First-principles data

Formula, Space group, Case, experiment, Method, Remark, V/N [A^3/atom]
MgTiGa2, P4/mmm, -0.8% uniaxial strain along [001], -, r2SCAN, -, 16
Pd5CdP, P4/mmm, -, -, HSEsol, -, 15
Os3Al, Fm-3m, -, -, PBEsol, -, 14
Be3ZnS2Se2, R3m, -, -, PBEsol, -, 17
LiO, C2/m, -, LiO (P63/mmc): volume = 8.47 Å³/atom (diffraction), r2SCAN+D4, -, 9
MgP4O8, P-1, -, -, r2SCAN, -, 13
Ti3Pt4, I4/mmm, -, -, PET-MAD-S 1.6 (machine-learned potential), -, 16
Li2Pb, Cmcm, -, -, SG4, -, 20
La3YIn4S12, Pm, -, -, r2SCAN+SOC, -, 23
Tl3VSeS3, R3m, -, -, r2SCAN, -, 28
Ag4TiTe4, I-42m, -, -, r2SCAN, -, 29
NaNO2, Imm2, -, "volume = 13.00 Å³/atom (30 K, diffraction)", HSE06, -, 13
NbRuMo2, Imm2, -, -, HSE06, -, 15
CuPbBi, F-43m, -, -, LDA, -, 24
wurtzite-derived BeSiN2, -, -0.8% biaxial strain in the (001) plane, unstrained BeSiN2 (Pna21): volume = 8.36 Å³/atom (diffraction), r2SCAN, -, 8
Ag4Br3I, Pm-3m, -, -, LDA, -, 23
Rb2AuF, R-3m, -, -, PBEsol, -, 29
Hf2NiGa3, R-3m, -, -, SevenNet-0 (machine-learned potential), -, 16
Cd4PbS4Se, R3m, -, -, PET-OMat-S (machine-learned potential), -, 29
Hf2WSb, P4/mmm, -, -, rVV10, -, 21
MgZr3N, Pmmm, at 8 GPa, -, r2SCAN, -, 18
CdHg5Te6, P31m, -, -, Stillinger-Weber (force field), -, 34
BaAl2O4, Ama2, -, BaAl2O4 (P6322): volume = 14.82 Å³/atom (diffraction), MACE-MPA-0 (machine-learned potential), -, 15
KLiSnS2, C2/m, at 4 GPa, -, PBEsol, -, 22
Ni2AgAl3, P4/mmm, -, -, r2SCAN+rVV10, -, 13
MoTi2Al, Fm-3m, -, -, MS2, -, 16
Ti2MoSi, Ama2, -, -, PBEsol, -, 15
Ag2Fe2TeS3, C2, -, -, PBEsol, not the ground state; doubtful, 19
BaPdO3, P6_3mc, -, -, PBEsol, -, 15
InGaS2Se, Cmc21, -1.5% uniaxial strain along [010], -, LDA, -, 22
YAlF6, Fm-3m, -1.5% biaxial strain in the (001) plane, -, revTPSS, -, 16
MgHg3O4, I4/mmm, -, -, r2SCAN, -, 14